Compound; Space group; Functional; Result; experimental value
barium tantalum selenide Ba3Ta2Se9; P21/c; DFT (r2SCAN); cohesive energy 4.70 eV per atom; -
ordered Ba0.9Sr0.1TiO3; P4; hybrid DFT (HSE06); V/N 12.8 Å^3/atom; -
AlVTe2O8; P21/c; DFT (PBE); "lattice parameter a 8.325 Å; lattice parameter b 4.893 Å; c-axis lattice parameter 17.839 Å; β 112.39 degrees"; a = 7.935 Å (298 K, X-ray diffraction, on the paper's own axes)
intermetallic Zr5Pb3; P63/mcm; r2SCAN-L; V/N 23.7 Å^3/atom; volume = 23.04 Å³/atom (diffraction)
chalcopyrite zinc tin diarsenide; I-42d; r2SCAN+D3; "elastic stiffness constant C33 98.3 GPa; elastic stiffness constant C44 47.8 GPa; elastic stiffness constant C66 47.9 GPa"; -
foordite tin niobate; -; PBE+D3; V/N 13.1 Å^3/atom; volume = 12.87 Å³/atom (diffraction)
K3B6O10Br; R3m; r2SCAN+D4; V/N 12.9 Å^3/atom; volume = 13.12 Å³/atom (296 K, diffraction)
orthorhombic silicon(IV) sulfide; Ibam; MACE-MPA-0 (a learned potential that was trained on PBE), at its own relaxed structure and not DFT's; V/N 29.4 Å^3/atom; volume = 24.65 Å³/atom (diffraction)